Calculated properties

HSE12 predicts that Ti2SiO [R3m] has a DOS within ~0.2 eV of E_F of 0.357 states/eV per atom and an average v_F of 4.034 10⁵ m/s.
PET-OMat-S (machine-learned potential) gives BaCaCuAl [R3m] a bulk modulus of 18 GPa.
DFT-HSE06 gives orthorhombic Ni₂Te [Cmcm, No. 63] (under biaxial strain of +1.5% in the (010) plane) a DOS within ~0.2 eV of E_F of 0.525 states/eV per atom.
GFN1-xTB (tight binding) gives Al2Ga2PAs3 [Pmm2] an atomic volume of 22.5 Å³ per atom.
DFT-r2SCAN gives BaMn2Bi2 [I4/mmm] (at 2 GPa) a calculated energy band gap of 0.38 eV.
DFT-r2SCAN gives tetragonal Y₂TiRh₃ [P4/mmm, No. 123] a ΔE_f of -0.82 eV/atom.
DFT-PBEsol predicts that trigonal Ti₃W₃Al₂C₄ [P3̄m1, No. 164] has a DOS within ~0.4 eV of E_F of 0.419 states/eV per atom, a modulus of rigidity (Hill average) of 134.1 GPa, an aggregate Young's modulus Y (VRH) of 331.0 GPa, an elastic stiffness coefficient c11 of 382.8 GPa, an elastic stiffness coefficient c12 of 130.0 GPa and an elastic stiffness coefficient c13 of 122.2 GPa.
LDA (VWN) predicts that cubic Ir₂SnPb₃ [Pn3̄m, No. 224] (remark: doubtful: it includes the strain energy of another functional's geometry) has a mixing enthalpy with respect to Fm3̄m IrSn₂ and Fm3̄m IrPb₂ of 20.58 meV/atom.
PBEsol+D3(BJ) predicts that cubic BeCuP [F4̄3m, No. 216] (remark: without LO-TO splitting) has a top zone-centre optical mode of 424 cm-1.
DFT-HSE06 gives monoclinic In₄Al₂AsPSb₄ [C2, No. 5] a lattice parameter along the a axis of 6.221 Å, a b of 18.70 Å, a unit-cell parameter c of 6.221 Å, a density of 5.077 g/cm3, a mean NN distance of 2.639 Å and an angle between the a and c axes of the conventional cell of 90.50 degrees.
optB86b-vdW gives orthorhombic PdNiB₂ [Pmn2₁, No. 31] a ΔE_f of -0.11 eV/atom.
DFT (LDA) gives hexagonal MgCu₅ [P6̄2m, No. 189] an atomic volume of 11.9 Å³ per atom.
DFT (LDA) predicts that hexagonal MgV₄GaC₂ [P6̄m2, No. 187] has a DOS within ~0.2 eV of E_F of 0.531 states/eV per atom.
Experimentally, unstrained ZrPdSn (F-43m) has a volume of 21.05 Å³/atom (diffraction). DFT-PBEsol predicts that half-Heusler ZrPdSn (under biaxial strain of +2% in the (111) plane) has an atomic volume of 21.4 Å³ per atom.
DFT-r2SCAN gives MgHgGe2As4 [I-4] a hole effective mass (harmonic mean over directions) of 0.080 mₑ and a largest normal-mode wavenumber at the simulation cell's Brillouin-zone center of 296.4 cm-1.
DFT-r2SCAN gives NaLuPoTe [R3m] (1 + 1 superlattice) a static ε_r of 14.6.